Task: estimate the PET-OMat-S (machine-learned potential) result for FeAlNAs [P3m1] (remark: not the ground state).
Answer: formation energy 0.03 eV/atom

Task: estimate the GGA-PBEsol result for HfTiGe2 [Pmma] (+3.6% equibiaxial strain in (001)).
Answer: volume 17.1 Å³/atom

Task: estimate the GGA-PBEsol result for gallium arsenide [Pa-3] (lattice parameters set to InAs values) (remark: doubtful).
Answer: Poisson's ratio (Hill average) 0.035
As measured, unstrained GaAs (F-43m) has a Poisson's ratio of 0.24.

Q: What does GGA-PBEsol give for δ-tungsten mononitride (remark: without LO-TO splitting)?
A: The highest zone-center phonon is 483 cm-1.

Task: estimate the r²SCAN result for CdMnO3 [I4/mcm] (remark: doubtful: it includes the strain energy of another functional's geometry).
Answer: formation energy -1.64 eV/atom

Task: estimate the GGA-PBEsol result for K2TaNbO6 [Amm2].
Answer: volume 12.7 Å³/atom

Q: What does GGA-PBEsol give for LiNbO3 [C2/m] (+0.8% uniaxial strain along [100]) (remark: doubtful)?
A: The hole mass (harmonic mean over directions) is 1.496 m_e.

Task: estimate the rev-vdW-DF2 result for ZrPtAs2Br2 [Pm].
Answer: volume 23.4 Å³/atom

Task: estimate the LDA result for AgInCl4 [C2/m] (+0.75% biaxial strain in the (100) plane).
Answer: calculated smallest direct gap 1.605 eV

Task: estimate the MACE-MPA-0 (machine-learned potential) result for a 2D slab of Mo3Nb2VS12 (-3% in-plane biaxial strain).
Answer: energy relative to the unstrained cell 30.65 meV/atom and mean in-plane stress, positive in tension -5.784 N/m

Q: What does PBE+D4 give for alpha-AuSe [C2/m] (started as C2/m (form 2))?
A: The calculated band gap is 0.00 eV.
Measurements on AuSe (α, C2/m) find a band gap of 0.6 eV (bulk).

Q: What does GGA-PBE give for BiRuAl2O6 [R3] (lattice parameters set to BiRuFe2O6 values)?
A: The density of states within about 0.2 eV of the Fermi level is 0.447 states/eV per atom, the spin polarisation near the Fermi level is -97.43 % and the largest spin moment on one atom is 0.757 μB.

Q: What does LDA give for Ba2IrO4 [I4/mmm] ([100] axis strained uniaxially by -1.5%)?
A: The lowest optical phonon at the zone centre (negative if imaginary) is 99.38 cm⁻¹.

Q: What does GGA-PBE give for alpha-quartz SiO2 [P3221] (+2.4% biaxial strain in the (0001) plane) (remark: doubtful)?
A: The hole mass (harmonic mean over directions) is 3.433 m_e.

Task: estimate the GGA-PBE result for SnSi4Ge5 [Imm2].
Answer: calculated band gap 0.30 eV

Q: What does GGA-PBEsol give for silver gallium sulfide [P-4m2]?
A: The density is 4.739 g/cm³ and the mean distance to the nearest neighbour is 2.362 Å.
In the lab, AgGaS2 (I-42d) shows a density of 4.702 g/cm³ (298 K).

Q: What does GGA-PBEsol give for EuReSbBi [I4/mmm]?
A: The formation energy is -0.08 eV/atom.

Q: What does GGA-PBEsol give for TiW2NbO8 [Pmmm] ([010] axis strained uniaxially by +3%)?
A: The density of states within about 0.4 eV of the Fermi level is 0.465 states/eV per atom, the energy relative to the unstrained cell is 14.73 meV/atom and the uniaxial stress, positive in tension is 14.61 GPa.

Task: estimate the GGA-PBEsol result for NbNi3 [Pmmn] (-2% equibiaxial strain in (001)).
Answer: density of states within about 0.2 eV of the Fermi level 0.642 states/eV per atom

Task: estimate the GGA-PBEsol result for rock-salt InAs [Fm-3m] (-1.6% uniaxial strain along [110]).
Answer: volume 22.5 Å³/atom
In experiments on unstrained InAs (F-43m), the volume is 27.79 Å³/atom (diffraction).

Task: estimate the GGA-PBEsol result for half-Heusler ZrCoSb [F-43m].
Answer: calculated band gap 1.05 eV

Task: estimate the GFN1-xTB (tight binding) result for zinc-blende SiGe [F-43m].
Answer: calculated smallest direct gap 1.856 eV

Task: estimate the LDA result for sodium hexafluoroantimonate [Fm-3m].
Answer: volume 16.9 Å³/atom
When it is measured, the volume is 17.13 Å³/atom (diffraction).

Task: estimate the PET-OMat-S (machine-learned potential) result for Ba3SrNb2O9 [P6_3/mmc] ([1-100] axis strained uniaxially by -0.75%).
Answer: volume 17.2 Å³/atom
Measurements on unstrained Ba3SrNb2O9 (P63/mmc) find a volume of 16.33 Å³/atom (diffraction).